## AlB2-type niobium diboride (#191), ε_biax = +1% in the (112̄0) plane
PBEsol results
room-temperature resistivity: 9.3 uOhm cm
expt.: unstrained NbB2 (P6/mmm): resistivity 12 μΩ cm (298 K, probably sintered sample)

## CsCl-type rhodium aluminide
PBEsol results
room-temperature resistivity: 4.4 uOhm cm

## hexagonal close-packed lutecium, external pressure of 4 GPa
r2SCAN results
room-temperature resistivity: 46.2 uOhm cm
expt.: Lu (P63/mmc) at ambient pressure: resistivity 58.2 μΩ cm (polycrystal, 295 K, handbook value)

## SrAl₂Ge₂ (#164)
PBEsol results
remark: doubtful
room-temperature resistivity: 69.3 uOhm cm

## CsAu₂ (#191)
r2SCAN results
room-temperature resistivity: 14.8 uOhm cm

## TiAgCu₂ (#119)
PBEsol results
room-temperature resistivity: 33.5 uOhm cm

## beta-cobalt monoaluminide
PBEsol results
room-temperature resistivity: 3.8 uOhm cm
expt.: resistivity 14 μΩ cm (295 K)

## rock-salt titanium(III) nitride, -2.4% [110] uniaxial strain
PBEsol results
room-temperature resistivity: 13.5 uOhm cm
expt.: unstrained TiN (Fm-3m): resistivity 21.7 μΩ cm (bulk)

## B1 scandium monoselenide
PBEsol results
remark: doubtful
room-temperature resistivity: 49.8 uOhm cm

## TaMo₃ (#123)
r2SCAN results
room-temperature resistivity: 4.5 uOhm cm

## CsCl-type TiRu, external pressure of 4.5 GPa
PBEsol results
room-temperature resistivity: 4.8 uOhm cm

## hexagonal close-packed yttrium
r2SCAN results
room-temperature resistivity: 61.1 uOhm cm
expt.: resistivity 58.5 μΩ cm (295 K, ideal, residual resistivity subtracted)

## hcp zinc metal (#194)
PBEsol results
room-temperature resistivity: 6.3 uOhm cm
expt.: resistivity 6 μΩ cm (hexagonal, 298 K)

## CrB-type yttrium monosilicide (#63)
PBEsol results
room-temperature resistivity: 23.2 uOhm cm
expt.: resistivity 51 μΩ cm (293 K)

## BaCd (#221)
PBEsol results
remark: doubtful
room-temperature resistivity: 23.1 uOhm cm

## LaCu₂Si₂ (#139)
PBEsol results
room-temperature resistivity: 11.9 uOhm cm

## bcc elemental tantalum, ε_biax = -0.75% in the (001) plane
r2SCAN results
room-temperature resistivity: 14.1 uOhm cm
expt.: unstrained Ta (bcc, Im-3m): resistivity 12.4 μΩ cm (291 K)

## C15 HfZn₂
r2SCAN results
room-temperature resistivity: 55.7 uOhm cm

## vanadium(III) nitride (#189), lattice fixed to that of TaN
r2SCAN results
room-temperature resistivity: 53.1 uOhm cm
expt.: unstrained VN (fcc, Fm-3m): resistivity 85 μΩ cm

## L12 ZrIr₃ (#221)
PBEsol results
room-temperature resistivity: 10.2 uOhm cm

## NiRuAl₂ (#123)
r2SCAN results
room-temperature resistivity: 8.7 uOhm cm

## C15 ZrZn₂ (#227)
PBEsol results
room-temperature resistivity: 67.5 uOhm cm

## beryllium (#194), uniaxial [0001] strain of +2.4%, laterally clamped
r2SCAN results
remark: doubtful
room-temperature resistivity: 3.5 uOhm cm
expt.: unstrained Be (P63/mmc): resistivity 4 μΩ cm (298 K, conductivity)

## Al (Fm-3m)
r2SCAN results
room-temperature resistivity: 2.1 uOhm cm
expt.: resistivity 2.65 μΩ cm (fcc, 300 K)